First-principles data

orthorhombic ordered Zr1.5Ti1.5Au [Pmm2], neutral gold vacancy (site 1 of 2), supercell of 32 atoms / HISS / density of states within about 0.4 eV of the Fermi level: 0.582 states/eV per atom
CaCo2SiGe [I4mm] / HSE12s / density of states within about 0.4 eV of the Fermi level: 0.218 states/eV per atom
rhombohedral Nb7Rh [R-3m] / HSEsol / density of states within about 0.4 eV of the Fermi level: 0.709 states/eV per atom
Heusler NbCo2Al / DFT-HSE06 / density of states within about 0.4 eV of the Fermi level: 0.214 states/eV per atom / largest spin moment on one atom: 1.383 μB; vs measured: ordered moment 0.67 μB (for Co)
NbMoCu2Al8 [P312] / HSEsol / density of states within about 0.4 eV of the Fermi level: 0.428 states/eV per atom
NbAsSe [Immm] / AM05 / density of states within about 0.4 eV of the Fermi level: 0.659 states/eV per atom
tetragonal GaSiTe4 [I-4], germanium substituting for gallium, sublattice concentration 1/8 / DFT-r2SCAN / density of states within about 0.4 eV of the Fermi level: 0.599 states/eV per atom
hexagonal CaHfCu4Al2 [P-6m2], neutral antisite calcium on the hafnium sublattice, supercell of 32 atoms / HISS / density of states within about 0.4 eV of the Fermi level: 0.328 states/eV per atom
Y6GeTe3Se2 [C2/m], Cl substituting for Te (site 1 of 2), 1 in 9 / DFT-PBEsol / density of states within about 0.4 eV of the Fermi level: 0.415 states/eV per atom
2H-NbS2 / GFN1-xTB (tight binding) (remark: doubtful: it relaxed to a cell whose proportions differ from the given one's by over 8%) / density of states within about 0.4 eV of the Fermi level: 1.016 states/eV per atom
tetragonal Mn3CoAl4 [P4/mmm], germanium substituting for aluminum (12-fold site), sublattice concentration 1/16 / MVS (remark: doubtful) / density of states within about 0.4 eV of the Fermi level: 0.548 states/eV per atom / spin polarisation near the Fermi level: -21.59 % / net spin moment of the cell: 34.65 μB / largest spin moment on one atom: 3.199 μB
rhombohedral Zr3Pd4 [R-3] / r²SCAN+SOC / density of states within about 0.4 eV of the Fermi level: 0.706 states/eV per atom
monoclinic MoRu7Co2 [Cm] / DFT-PBEsol / density of states within about 0.4 eV of the Fermi level: 1.034 states/eV per atom
tetragonal ordered CuIn1.5Ga0.5 [P-4m2] / MS-B86bl / density of states within about 0.4 eV of the Fermi level: 0.311 states/eV per atom
orthorhombic Y2Ir4NiGa3 [C222], zinc substituting for gallium (4-fold site), sublattice concentration 1/9 / DFT-r2SCAN / density of states within about 0.4 eV of the Fermi level: 0.618 states/eV per atom
triclinic Pd2Ga [P-1] / r²SCAN+D3(BJ) / density of states within about 0.4 eV of the Fermi level: 0.287 states/eV per atom
tetragonal Pt4GaSi [P4/mmm] / vdW-DF-cx / density of states within about 0.4 eV of the Fermi level: 0.211 states/eV per atom
W2Te5Se [P1] / r²SCAN+rVV10 / density of states within about 0.4 eV of the Fermi level: 0.381 states/eV per atom / energy of mixing from WTe3 and WSe3 in the Cmcm structure: 17.52 meV/atom
orthorhombic YTiO3, europium substituting for yttrium, sublattice concentration 1/8 / DFT-PBEsol / density of states within about 0.4 eV of the Fermi level: 0.477 states/eV per atom / spin polarisation near the Fermi level: 58.43 % / net spin moment of the cell: 13.71 μB / largest spin moment on one atom: 6.526 μB
NiAgCu2In2 [P3m1], Pd substituting for Ag, 1 in 6 / DFT-HSE06 / density of states within about 0.4 eV of the Fermi level: 0.249 states/eV per atom
tetragonal MgPd5Te [P4/mmm], neutral antisite palladium on the tellurium sublattice, supercell of 28 atoms / DFT-HSE06 / density of states within about 0.4 eV of the Fermi level: 0.398 states/eV per atom
rhombohedral Mg4Pd3Au [R-3m], neutral antisite palladium on the gold sublattice, supercell of 32 atoms / r²SCAN+SOC / density of states within about 0.4 eV of the Fermi level: 0.340 states/eV per atom
orthorhombic Pd2B [Pnnm], indium substituting for palladium, sublattice concentration 1/16 / DFT (LDA) / density of states within about 0.4 eV of the Fermi level: 0.243 states/eV per atom
tetragonal ScZrSi [P4/nmm] / DFT-PBEsol / density of states within about 0.4 eV of the Fermi level: 0.809 states/eV per atom
monoclinic Y5S7 [C2/m], selenium substituting for sulfur (site 2 of 4), sublattice concentration 1/21 / DFT-r2SCAN / density of states within about 0.4 eV of the Fermi level: 0.160 states/eV per atom
rhombohedral Ti3AlC [R-3m], chlorine substituting for carbon, sublattice concentration 1/7 / BEEF-vdW / density of states within about 0.4 eV of the Fermi level: 0.888 states/eV per atom
CsCl-type YAg, neutral antisite yttrium on the silver sublattice, supercell of 32 atoms / vdW-DF-cx / density of states within about 0.4 eV of the Fermi level: 0.988 states/eV per atom
rhombohedral Ti2InS [R3m], neutral interstitial oxygen atom, supercell of 28 atoms / DFT-PBEsol / density of states within about 0.4 eV of the Fermi level: 0.648 states/eV per atom
Bi2Te3-type In2Te3 [R-3m] / HSE12s / density of states within about 0.4 eV of the Fermi level: 0.224 states/eV per atom
Mo4Ge3Si5 [P4mm], Nb substituting for Mo (site 4 of 4), 1 in 16 / DFT-r2SCAN / density of states within about 0.4 eV of the Fermi level: 0.176 states/eV per atom
trigonal ScGe2BiSe5 [P3m1], silver substituting for germanium (site 2 of 2), sublattice concentration 1/8 / r²SCAN+rVV10 / density of states within about 0.4 eV of the Fermi level: 0.129 states/eV per atom
tetragonal SrMg6Ga2 [P4/mmm], cadmium substituting for magnesium (site 1 of 3), sublattice concentration 1/24 / DFT-r2SCAN / density of states within about 0.4 eV of the Fermi level: 0.364 states/eV per atom